Calculated properties

| formula | space group | system | theory | atomic volume [Å3/atom] | experiment |
|---|---|---|---|---|---|
| strontium gold nitride (Sr8AuN4) | R-3m, no. 166 | - | r²SCAN | 28.6 | - |
| Ti6NiAl | Pm-3 | +0.5% biaxial strain in the (001) plane | HSE06 | 15.8 | - |
| titanium platinum nickel silicide (Ti3Pt2NiSi3) | P3m1, no. 156 | uniaxial strain ε = -2% along [11-20] | PET-OMat-S (machine-learned potential) | 16.1 | - |
| As4PbS8 | F-43m, no. 216 | P = 4.5 GPa | GGA-PBEsol | 21.4 | - |
| Ba2AuNiSb2 | P-6m2 | - | r²SCAN | 30.0 | - |
| TlNO2 | P3121, no. 152 | - | HSE06 | 17.5 | - |
| chromium boride (Cr5B3) | I4/mcm, no. 140 | P = 6 GPa | HSE06 | 8.7 | Cr5B3 (I4/mcm) at ambient pressure: volume = 9.18 Å³/atom (diffraction) |
| lithium ytterbium silver antimonide (LiYbAg2Sb2) | P-3m1, no. 164 | under biaxial strain of +1.5% in the (0001) plane | GGA-PBEsol | 21.6 | - |
| barium lutetium sulfide (Ba3Lu2S6) | I4/mmm, no. 139 | - | GGA-PBEsol | 28.2 | - |
| Ta5Ni | P4/mmm | - | EAM (force field) | 16.7 | - |
| C5H5ClIAs | P21/m, no. 11 | P = 3 GPa | HSE06+D3(BJ) | 13.1 | - |
| cobalt nickel silicide (CoNiSi2) | P21, no. 4 | - | GGA-PBEsol | 10.8 | - |